Ag2HgS2Se2Si (C2) | B3LYP+SOC (remark: without LO-TO splitting) | highest optical phonon frequency at Γ: 474 cm⁻¹
As2H3K3Na3Sb (R3) | DFT (r2SCAN) | static k value: 12
S3Se3Ti2Zr (P3m1) | r2SCAN+D3(BJ) (remark: without LO-TO splitting) | highest optical phonon frequency at Γ: 354 cm⁻¹
Nb2WZr (P4/mmm) | DFT (PBEsol) | direction-averaged ρλ: 6.197 10⁻¹⁶ Ω m² | (ρλ)_ab: 5.415 10⁻¹⁶ Ω m² | bulk resistivity × MFP, c direction: 8.713 10⁻¹⁶ Ω m² | VRH Poisson's ratio: 0.419 | polycrystalline longitudinal sound velocity: 4.372 km/s | isotropic aggregate VS: 1.630 km/s
CuRh2Zr (Fm-3m) | r2SCAN-L | formation energy: -0.5 eV per atom
C3Ir2NPt2Sr4 (Fmmm) | hybrid DFT (HSE06) (remark: without LO-TO splitting) | highest optical phonon frequency at Γ: 922 cm⁻¹
CdO4Y2 (Cmcm) | DFT (r2SCAN) (remark: without LO-TO splitting) | highest optical phonon frequency at Γ: 567 cm⁻¹
BaMgS2 (Pmmn) | DFT (LDA) | formation energy: -1.9 eV per atom
trirutile Bi2MgO6, +1% uniaxial strain along [001] | hybrid DFT (HSE06) | computed minimum direct energy gap: 0.973 eV; vs lab value: Bi2MgO6 (P42/mnm): optical gap = 1.8 eV (at an unstated temperature, on a degenerate n-type polycrystal)
Al2LiNaO4 (R-3m), 1 + 1 superlattice | DFT (PBEsol) | formation energy: -2.7 eV per atom
TaW (Cmmm) | DFT (PBEsol) | density of states within about 0.2 eV of the Fermi energy: 0.728 states/eV per atom | ⟨vF⟩: 6.661 10⁵ m/s | direction-averaged Drude plasma frequency: 7.937 eV | direction-averaged ρλ: 6.376 10⁻¹⁶ Ω m²
Zn2TaN3 (Cmc21) | PET-MAD-S 1.6+D3(BJ) (machine-learned potential) | volume per atom: 12 Å³/atom
BaPbTe2 (R-3m) | rMS-RPBEl | volume per atom: 40 Å³/atom
Ba2MgO6Se (Fm-3m) | PET-OMAD-S (machine-learned potential) | G_Hill: 79.13 GPa | Young's modulus (Voigt–Reuss–Hill average): 196.6 GPa | C11: 198.3 GPa | C12: 91.53 GPa | C44: 103.0 GPa | VRH Poisson's ratio: 0.242
KBeAs (P-6m2) | hybrid DFT (HSE06) | formation energy: -0.5 eV per atom
CdMoN2 (P6_3mc) | DFT (r2SCAN) | bulk modulus B: 204 GPa
GaHfRhRu (F-43m) | PBEsol+DMFT | long-time d-shell moment in the paramagnet (maximum over sites): 0.000 μ_B | largest unscreened (instantaneous) d-shell local moment: 1.429 μ_B | quasiparticle mass enhancement 1/Z: 1.102
CsLaS2 (R3m) | DFT (r2SCAN) | volume per atom: 33 Å³/atom
Hg4Zn2S3Se3 (P3m1), -1.5% biaxial strain in the (0001) plane | revPBE0 | computed minimum direct energy gap: 1.058 eV
AlIn2N4Sc (Cmmm), at 3 GPa | RS-DDH | computed minimum direct energy gap: 2.101 eV
BeTe4Zn3 (P-4m2) | DD-RSH-CAM+SOC | computed band-gap energy: 2.7 eV
S2SeZn3 (R3m) | DFT (r2SCAN) | volume per atom: 21 Å³/atom
BaScSiF (P4/nmm), +0.75% biaxial strain in the (100) plane | DFT (r2SCAN) | volume per atom: 25 Å³/atom
Se2Te2TiZr (P3m1), +1% uniaxial strain along [11-20], other dimensions held | DFT (LDA) | density of states within about 0.2 eV of the Fermi energy: 0.349 states/eV per atom